Computed values

| formula | space group | case | functional | remark | result | experimental value |
|---|---|---|---|---|---|---|
| ZrTiClF$_{5}$ | #107 | - | vdW-DF-C09 | not the ground state | density of states N(E) averaged over approximately E$_{F}$ ± 0.4 eV 0.435 states/eV per atom; spin polarisation near the Fermi level 94.03 %; maximum local spin moment 1.515 μ_B | - |
| AuAlS$_{2}$ | #140 | using the InAlS$_{2}$ cell parameters | PBEsol | without LO-TO splitting | highest phonon wavenumber at q = 0 (without LO–TO splitting) 465 cm^-1 | - |
| hexagonal LiO | - | under biaxial strain of +1% in the (11$\bar{2}$0) plane | HISS | - | calculated E$_{g}$ 5.55 eV | unstrained LiO (P63/mmc): optical gap = 3.0 eV (powder, 295 K, UV/Vis diffuse reflectance) |
| GaAsS4 | I-4, No. 82 | - | DD-RSH-CAM | - | calculated smallest valence-to-conduction band gap at the same k-point 3.850 eV | - |
| MgGeO$_{3}$ | #155 | - | PBEsol | without LO-TO splitting | highest phonon wavenumber at q = 0 (without LO–TO splitting) 705 cm^-1 | MgGeO3 (R-3): highest zone-centre phonon = 722 cm⁻¹ (powder, Raman and infrared spectroscopy) |
| Sc$_{5}$AlSb$_{6}$ | #146 | - | MACE-MPA-0 (machine-learned potential) | without LO-TO splitting | highest phonon wavenumber at q = 0 (without LO–TO splitting) 231 cm^-1 | - |
| PdTeSe | P21/c | -0.8% uniaxial strain along [010] | HSE06 | - | density of states N(E) averaged over approximately E$_{F}$ ± 0.4 eV 0.382 states/eV per atom | - |
| chalcopyrite AgInS2 | I-42d | - | PET-OMAD-S (machine-learned potential) | - | ΔE$_{f}$ -0.43 eV per atom | - |
| Li$_{2}$PbGeS$_{3}$Se | #8 | under biaxial strain of +2% in the (010) plane | r2SCAN | - | longest Li bond length in the first coordination shell 2.591 Å; strain perpendicular to the (010) plane -1.285 % | - |
| ScBi$_{2}$SbS$_{6}$ | #1 | -1.2% uniaxial strain parallel to [001] | SCAN | - | calculated smallest valence-to-conduction band gap at the same k-point 1.947 eV | - |
| Ag$_{2}$HgSiTe$_{4}$ | #31 | - | PBEsol | - | average volume per atom 30.5 Å^3/atom | - |
| CdZnSe$_{2}$ | #115 | under biaxial strain of +2% in the (001) plane | LDA | - | average volume per atom 24.4 Å^3/atom | - |